DFT results

At the SevenNet-0 (machine-learned potential) level, NbPtNi2Al4 in R3m, No. 160 shows a K0 of 174 GPa.

According to r2SCAN, Ge3Sn2Se2Te3 in C2/m, No. 12 has a K0 of 42 GPa.

According to rev-vdW-DF2, GeGaBiSe in P3m1, No. 156 has a K0 of 32 GPa.

At the PBEsol level, NaCl-type LaN shows a K0 of 129 GPa. Measurements on it find a bulk modulus of 135 GPa (rocksalt (B1), powder, 300 K, high-pressure XRD).